Computed values

DFT-r2SCAN gives rhombohedral Fe7Ga5Al19 in R3, no. 146 a calculated smallest direct gap of 0.60 eV.

DFT-HSE06 predicts that orthorhombic InAl2BiSb2 in Imm2, no. 44 has a calculated smallest direct gap of 0.81 eV.

DFT-HSE06 predicts that tetragonal BaZn4Se5 in P-4m2, no. 115 has a calculated smallest direct gap of 2.19 eV.

DFT-HSE06 gives Ag6Sn3Ge3Si4P12 in Cm a calculated smallest direct gap of 0.62 eV.

DFT-HSE06 predicts that orthorhombic Ca6FeN5 in Pbcm, no. 57 has a calculated smallest direct gap of 1.62 eV.

DFT-HSE06 gives AgCuGa2O4 in P-6m2 a calculated smallest direct gap of 3.01 eV and a calculated band-gap energy (incl. SOC) of 1.63 eV.

DFT-HSE06 gives trigonal WB2S4 in P3, no. 143 a calculated smallest direct gap of 2.35 eV.

DFT-HSE06 gives Ba6PbO8 in Fm-3m a calculated smallest direct gap of 2.36 eV.

DFT-HSE06 gives orthorhombic MgAl2Ti3O10 in Amm2, no. 38 a calculated smallest direct gap of 4.58 eV, a mass per unit volume of 3.71 g cm⁻³ and an energy above the convex hull of competing phases of 22 meV/atom.

HSE06+D3 gives trigonal trifluorosulfonium tetrafluoroborate in P-3, no. 147 a calculated smallest direct gap of 7.41 eV, a mass per unit volume of 2.19 g cm⁻³ and an energy above the convex hull of competing phases of 28 meV/atom.

r2SCAN+U gives orthorhombic cesium manganate(VI) in Pnma, no. 62 a calculated smallest direct gap of 0.43 eV and a calculated band-gap energy (incl. SOC) of 0.43 eV.

DFT-HSE06 predicts that Pt7I8Br6 in P1 has a calculated smallest direct gap of 0.40 eV.

DFT-HSE06 gives Gd3AlTa4O12 in Pm a calculated smallest direct gap of 1.81 eV, a calculated band-gap energy (incl. SOC) of 1.82 eV, a mass per unit volume of 9.54 g cm⁻³ and an energy above the convex hull of competing phases of 106 meV/atom.

DFT-HSE06 gives monoclinic TlPb2InSe4 in C2/m, no. 12 a calculated smallest direct gap of 1.07 eV.

DFT-HSE06 gives orthorhombic AgBS2 in Ima2, no. 46 a calculated smallest direct gap of 2.08 eV and a calculated band-gap energy (incl. SOC) of 2.04 eV.

DFT-r2SCAN predicts that tetragonal SnGeO4 in I41md, no. 109 has a calculated smallest direct gap of 1.92 eV.

DFT-HSE06 gives Ruddlesden-Popper Ba2SnO4 in I4/mmm a calculated smallest direct gap of 4.81 eV, a mass per unit volume of 6.64 g cm⁻³ and an energy above the convex hull of competing phases of -31 meV/atom. Measurements on Ba2SnO4 (I4/mmm) find a density of 6.4 g/cm³ (nanostructure, experimental, nanocrystalline powder, hydrostatic in toluene).

DFT-HSE06 gives stannite Cu2ZnGeSe4 in I-42m a calculated smallest direct gap of 0.81 eV and a calculated band-gap energy (incl. SOC) of 0.72 eV. Experiment gives Cu2ZnGeSe4 (phase not stated) a band gap of 1.6 eV (direct). Experiment gives Cu2ZnGeSe4 (I-4) a band gap of 1.38 eV (powder, diffuse reflectance).

DFT-HSE06 gives ScGeSbTe4 in P21/m a calculated smallest direct gap of 0.89 eV.

DFT-HSE06 gives orthorhombic cobalt arsenide sulfide in Pbca, no. 61 a calculated smallest direct gap of 1.89 eV.

DFT-HSE06 gives hexagonal LiTaW2ON4 in P-6c2, no. 188 a calculated smallest direct gap of 1.13 eV.

DFT-HSE06 predicts that tetragonal Mg4Be16Se17S3 in P-4m2, no. 115 has a calculated smallest direct gap of 3.37 eV.

r2SCANh predicts that 27R-SiC in R3m has a calculated smallest direct gap of 4.24 eV, a mass per unit volume of 3.24 g cm⁻³ and an energy above the convex hull of competing phases of -316 meV/atom. Experiment gives it a density of 3.21 g/cm³ (27R). Experiment gives SiC (cubic, F-43m) a smallest direct gap of 6.0 eV (300 K).

DFT-HSE06 predicts that orthorhombic Rb2MgGeO4 in Pca21, no. 29 has a calculated smallest direct gap of 5.26 eV, a mass per unit volume of 4.12 g cm⁻³ and an energy above the convex hull of competing phases of -11 meV/atom.

DFT-HSE06 gives Pb3Te2Se in P-3m1 a calculated smallest direct gap of 1.02 eV.

DFT-HSE06 predicts that tetragonal Ga13Sb8P5 in I-4, no. 82 has a calculated smallest direct gap of 1.26 eV.

DFT-HSE06 predicts that tetragonal Mg4CuAg3Sb4 in I-4c2, no. 120 has a calculated smallest direct gap of 0.73 eV.

r2SCANh predicts that rhombohedral Ca6La6ScGa12Hf6SbO48 in R-3, no. 148 has a calculated smallest direct gap of 2.85 eV, a mass per unit volume of 6.21 g cm⁻³ and an energy above the convex hull of competing phases of -8 meV/atom.

DFT-HSE06 predicts that trigonal K2Al4GeSiAs2 in P3m1, no. 156 has a calculated smallest direct gap of 0.78 eV.

r2SCAN+U predicts that orthorhombic aluminum orthovanadate in C2221, no. 20 has a calculated smallest direct gap of 3.83 eV.

DFT-HSE06 gives rhombohedral KGaAl2SnP4 in R3m, no. 160 a calculated smallest direct gap of 1.99 eV.

DFT-HSE06 gives Li2ZnGa2O5 in Cmc21 a calculated smallest direct gap of 4.09 eV and a mass per unit volume of 4.54 g cm⁻³.